Formula	Symmetry	Case	Theory	Remark	Result	lab value
MgZr$_2$O$_5$	Cmcm, #63	-	rigid-ion Morse (force field)	-	Hill-averaged shear modulus G$_H$ 68.69 GPa; E$_{VRH}$ 180.5 GPa; Hill-averaged Poisson ratio 0.314; longitudinal wave speed c$_L$ in a polycrystal 7.665 km s⁻¹; speed of sound (shear waves, polycrystal) 3.993 km s⁻¹; Debye characteristic temperature from elastic data 554.4 K	-
Cu8SbAs3	Amm2	-1% biaxial strain in the (010) plane	r2SCAN meta-GGA	-	mean density of states in a window of roughly ±0.4 eV centred on E$_F$ 0.298 states/eV per atom; E(ε) − E(0) 1.868 meV/atom; average in-plane stress (tensile positive) -2.019 GPa	-
InBAs2	P-4m2	-	GGA-PBEsol	-	mean density of states in a window of roughly ±0.2 eV centred on E$_F$ 0.046 states/eV per atom; Hill-averaged shear modulus G$_H$ 43.09 GPa; E$_{VRH}$ 110.1 GPa; elastic stiffness constant C$_{11}$ 140.5 GPa; elastic stiffness constant C$_{12}$ 38.27 GPa; elastic stiffness constant C$_{13}$ 58.88 GPa	-
Pt$_2$Ru$_2$GeSi$_3$	Pm, #6	-	PET-OMat-S (machine-learned potential)	-	heat of formation -0.6 eV/atom	-
ordered Zr$_{0.5}$Ti$_{0.5}$N	P4/mmm, #123	-	DFT-LDA	-	cell volume per atom 10 Å^3/atom	-
CoPtNi$_2$	P2/m, #10	-	GGA-PBE	-	unit-cell parameter a 4.441 angstrom; lattice constant b 2.633 angstrom; cell parameter along the c axis 4.456 angstrom; calculated density 12.53 g/cm3; average nearest-neighbor distance 2.579 angstrom; lattice parameter β (conventional cell) 109.1 °	-
Ga$_2$Se$_2$Te	-	2D sheet, cell parameters taken from Sb$_2$Se$_2$Te	GGA-PBE	doubtful	work function φ 5.9 eV	-
ordered In$_{0.5}$Al$_{0.5}$P	P$\bar{4}$m2, #115	-1% uniaxial strain parallel to [001]	r2SCAN+rVV10	-	theoretical minimum direct band gap 2.082 eV	In0.5Al0.5P (alloy, F-43m): smallest direct gap 2.69 eV (film, 5 K)